Formula & Space group & System & Theory & Result & expt. \\
\hline
KHg2 & Imma & - & DFT (PBEsol) & phonon-limited resistivity at 300 K along the best direction 39.09 μΩ cm; ratio of the highest to the lowest resistivity by direction 1.33; phonon-limited resistivity at 77 K by Ziman's formula 10.88 μΩ cm; rise of the phonon-limited resistivity with temperature at 300 K 0.34 % per K; Drude lifetime of the electrons at 300 K 5.7 fs; plasma energy in PBEsol 4.42 eV & - \\
TlLa$_3$N & Pm$\bar{3}$m, #221 & - & DFT (PBEsol) & density 8.13 g/cm³; states at Fermi level 0.51 per eV per atom & - \\
Ta$_3$Ba$_4$LiO$_{12}$ & R3m, #160 & - & r2SCAN meta-GGA & volume 14.0 Å³ per atom & Ta3Ba4LiO12 (P63mc): volume = 13.91 Å³/atom (diffraction) \\
KNO & P2$_1$/c, #14 & - & HSE06 hybrid DFT & theoretical least direct gap 4.03 eV & - \\
CoTl$_3$F$_6$ & R$\bar{3}$m, #166 & - & r2SCAN+U & volume 18.9 Å³ per atom & - \\
Pd$_3$Na$_7$As$_2$ & P$\bar{3}$m1, #164 & - & r2SCAN meta-GGA & theoretical band gap 0.00 eV & - \\
K2CuGaP2 & Pmma & - & r2SCAN+rVV10 & magnetic moment 0.00 μB per atom & - \\
SeBr2Cl2 & I-42m & - & r2SCAN+rVV10 & volume 28.6 Å³ per atom & - \\
ZnTcRe & P$\bar{3}$m1, #164 & - & r2SCAN meta-GGA & volume 14.4 Å³ per atom & - \\
OsCePN & P4/nmm, #129 & - & r2SCAN meta-GGA & density 9.94 g/cm³; energy above competing phases -30 meV/atom; states at Fermi level 0.39 per eV per atom & - \\
ZnMg$_2$TeO$_6$ & P1, #1 & - & PBE0 & volume 11.1 Å³ per atom & - \\
Y2Cu2I & P-6m2 & - & r2SCAN meta-GGA & magnetic moment 0.00 μB per atom & - \\
GaAg$_3$I$_4$ & Pm$\bar{3}$m, #221 & - & r2SCAN+rVV10 & volume 29.0 Å³ per atom & - \\
In$_2$KS$_3$ & P$\bar{3}$m1, #164 & - & r2SCAN+rVV10 & least plasma energy over polarisations 0.89 eV; share of sunlight that a flat surface absorbs 64 %; plasmonic quality −ε1/ε2 at 633 nm 0.00; reflectance at 633 nm 14 %; transmittance of daylight through a film 10 nm thick 73 %; contrast of the reflectance between polarisations at 633 nm 27 points & - \\
CuLuAs$_2$ & P4/nmm, #129 & - & r2SCAN meta-GGA & theoretical band gap 0.00 eV & - \\
ordered Ba$_{0.5}$Sr$_{0.5}$Al$_4$ & P4/mmm, #123 & - & r2SCAN meta-GGA & width of the hyperbolic range of photon energy 0.15 eV; chroma C* 4; lightness L* 82; redness a* 1; yellowness b* -4; least plasma energy over polarisations 2.18 eV & - \\
TiLiO$_2$ & I4$_1$/amd, #141 & - & DFT (PBEsol) & formation energy -2.74 eV per atom & - \\
BeTa$_2$Si & Amm2, #38 & wavelength: 633, thickness: 10 & DFT (PBEsol) & least plasma energy over polarisations 3.64 eV; ratio of the second-greatest to the greatest of the three principal plasma energies 0.93; reflectance at 633 nm 53 %; plasmonic quality −ε1/ε2 at 633 nm 0.00; lightness L* 77; redness a* 1 & - \\
Cd$_2$RbAs$_2$H & I4mm, #107 & start: r²SCAN & derived from G0W0 from r2SCAN & theoretical mismatch between the G0W0 gap and 1.7 eV 0.49 eV & - \\
Cu$_2$Mg$_2$GeSi & P4mm, #99 & - & DFT (PBEsol) & resistivity at 300 K of a square wire 8 nm wide 17.9 μΩ cm & - \\
RaNaF$_3$ & Pm$\bar{3}$m, #221 & - & r2SCAN+rVV10 & magnetic moment 0.00 μB per atom & - \\
Cs2SbO2(PO4) & Cmcm & - & HSE06 hybrid DFT & theoretical least direct gap 4.47 eV & - \\
CuScGe & P4/nmm, #129 & - & r2SCAN meta-GGA & formation energy -0.67 eV per atom & - \\
B$_2$CN$_2$ & Cm, #8 & - & an independent-particle absorption spectrum (r2SCAN+rVV10, shifted to HSE06's gap) & birefringence at 589 nm 2.522; refractive index at 589 nm 3.00; theoretical height of the onset of absorption above the band gap 0.05 eV & - \\